[PBEsol] HfTi₃ (space group Cmcm): ρ(300 K) = 57.0 μΩ·cm
[PBEsol] Fr₂RbH₃ (space group I4/mmm), -2% biaxial strain in the (100) plane: theoretical minimum direct energy gap = 1.834 eV
[r2SCAN] Lu2AsPO8 (space group I-4m2): formation energy per atom = -2.96 eV/atom
[HSE06+D3(BJ)] InAlS₃ (space group C2/m): average electron effective mass = 0.28 mₑ
[PBEsol] In2AlN2P (space group P3m1): C33 = 212.6 GPa, C44 = 31.38 GPa, VRH Poisson's ratio = 0.337, theoretical Vickers hardness (Hv, empirical model) = 6.103 GPa, longitudinal wave speed cL in a polycrystal = 5.606 km/s, aggregate shear-wave velocity VS = 2.780 km/s
[PBEsol] antifluorite dimagnesium silicide: volume per atom = 21.1 Å3/atom [experiment: volume = 21.22 Å³/atom (diffraction)]
[r2SCAN] K₆OTe₂ (space group Fm-3m): volume per atom = 33.8 Å3/atom
[LDA] K₂Li₂SnTe₄ (space group Fmm2): average electron effective mass = 0.45 mₑ
[Stillinger-Weber (force field)] ZnS (space group R3m), +1.5% biaxial strain in the (0001) plane (remark: without LO-TO splitting): highest optical phonon frequency at Γ = 468 cm^-1 [experiment: unstrained ZnS (F-43m): highest zone-centre phonon = 277 cm⁻¹ (Raman scattering at room temperature)]
[PBEsol] MgAgZn2 (space group P4/mmm): ρλ along the c-axis = 8.624 10⁻¹⁶ Ω m²
[r2SCAN] Zn2CdS2Se (space group Cmc21): formation energy per atom = -0.90 eV/atom
[PBEsol] Sc₅FePo₆ (space group P-31m) (remark: not the ground state): C13 = 57.33 GPa, C33 = 89.41 GPa, C44 = 50.97 GPa, highest spin moment of any atom = 2.774 Bohr magnetons, VRH Poisson's ratio = 0.314, longitudinal wave speed cL in a polycrystal = 3.405 km/s
[optB88-vdW] RbCdIrBr₄Cl₂ (space group C2), +3.6% biaxial strain in the (100) plane: E_strain = 4.542 meV atom⁻¹, average in-plane stress (tensile positive) = 0.613 GPa
[r2SCAN] Na₂CdTiO₄ (space group I-4): orientationally averaged electronic relative permittivity εr,∞ = 3.157, direction-averaged n(0) = 1.777, extraordinary minus ordinary refractive index = 0.066
[PBEsol] HgPb₃S₃Se (space group R3m): volume per atom = 24.8 Å3/atom
[MACE-MPA-0 (machine-learned potential)] Pt₅Mg (space group P4/mmm): B0 = 208 GPa